Formula	Space group	Theory	Volume per atom [Å3/atom]	measured
Mg2TiO4	P4122	PBE0	10.7	-
rhombohedral Ba3Sc4O9	R-3m	DFT-r2SCAN	14.4	-
monoclinic LiBe2H5	P21	DFT-PBE	8.3	-
orthorhombic K2PdSb2	Cmcm	DFT-r2SCAN	33.0	-
cubic NaSbSe2	Fd-3m	r2SCAN+rVV10	25.3	-
tetragonal Ti2SiO6	P42/mnm	DFT-PBE	9.8	-
RaMnO2	P41212	r2SCAN+U	18.0	-
rhombohedral Na3Zr2Sn2N5	R3m	DFT-r2SCAN	15.1	-
rhombohedral RbDyS2	R-3m	r2SCAN+rVV10	26.9	volume = 27.22 Å³/atom (293 K, diffraction)
RuRh3B4	P-6m2	DFT-r2SCAN	10.1	-
monoclinic Pt3BrCl5	Cm	r2SCAN+rVV10	23.4	-
brownmillerite Ca2Al2O5	-	DFT-HSE06	11.3	-
tetragonal CeOs2Ir2B4	P42	DFT-PBE	12.9	-
cubic RbGeBr3	-	r2SCAN+rVV10	32.4	RbGeBr3 (Pna21): volume = 34.80 Å³/atom (diffraction)
tetragonal Li2CdSnS4	I-4	HSEsol	22.2	Li2CdSnS4 (Pmn21): volume = 22.48 Å³/atom (296 K, diffraction)
RbTiF3	Pm-3m	DFT-r2SCAN	15.3	-
SrMn2As2	P-3m1	r2SCAN+rVV10	22.9	-
calcite-type AlBO3	-	DFT-PBE	8.2	volume = 7.91 Å³/atom (diffraction)
monoclinic Gd3Mg5Tl4	P2/m	DFT-r2SCAN	25.1	-
monoclinic SrCo(TeO3)2	P21/c	r2SCAN+U	14.5	-
monoclinic KScBr4	C2/c	DFT-r2SCAN	35.8	-
Pa2Ru3Si	R-3m	DFT-r2SCAN	17.1	-
cubic Ni20B6As3	Fm-3m	DFT-r2SCAN	9.8	-
Na3Ru4P4	I4/mmm	DFT-r2SCAN	16.5	-